Benchmark for C14H8Br2 (P21)

### Volume
| source | value | notes |
|---|---|---|
| lab | 11.65 Å³/atom | 223 K, diffraction |
| r2SCAN+rVV10 | 11.16 Å³/atom | calculated |